DFT results

Calculations on nickel with LDA yield an elastic constant C12 of 208.1 GPa, an elastic constant C44 of 156.8 GPa, a maximum local spin moment of 0.541 Bohr magnetons, a direction-averaged ωp of 7.261 eV, a direction-averaged ρλ of 3.751 10⁻¹⁶ Ω m² and a VRH Poisson's ratio of 0.306. In experiments on it, the C12 is 147 GPa (fcc, single crystal), the C44 is 124.7 GPa (fcc), the ordered moment is 0.6 μB (fcc, for Ni, 0 K, neutron diffraction), the plasma energy is 4.9 eV and the Poisson's ratio is 0.3 (annealed). In experiments on Ni (Fm-3m), the product of resistivity and mean free path is 18.3 10⁻¹⁶ Ω m² (film, 295 K, by Fuchs' model, Fuchs-Sondheimer fit of resistivity against thickness).
With PBEsol, we obtain for Co (space group Fm-3m) an elastic constant C12 of 191.4 GPa, an elastic constant C44 of 161.9 GPa, a maximum local spin moment of 1.613 Bohr magnetons, a VRH Poisson's ratio of 0.293, a longitudinal wave speed cL in a polycrystal of 6.409 km/s and an isotropic aggregate VS of 3.470 km/s. In the lab, it shows a C12 of 160 GPa (298 K), a C44 of 92 GPa (298 K) and a Poisson's ratio of 0.337 (β (fcc), 298 K). In the lab, Co (P63/mmc) shows a longitudinal speed of sound of 5.73 km/s (298 K) and a transverse speed of sound of 3000 m/s, or 3 km/s. In the lab, Co (cubic close-packed (fcc), nanocrystalline, Fm-3m) shows an ordered moment of 1.8 μB (film, 21.6 nm, for Co, 300 K, SQUID magnetometry).